DFT results

With r²SCAN, we obtain for Ge2SeS (space group Pmc21) (+2.4% biaxial strain in the (001) plane, other dimensions held) a theoretical E_gap of 1.5 eV. In experiments on unstrained Ge2SeS (alloy, Pnma), the band gap is 1.38 eV (polarised absorption and photoreflectance).